formula, space group, functional, volume at room temperature from a machine-learned potential including vibrational effects [Å³ per atom], lab value
Pd16S7, I-43m, "a learned potential, at 300 K with vibrations, on a structure that the potential relaxed and DFT didn't", 15.44, volume = 15.48 Å³/atom (diffraction)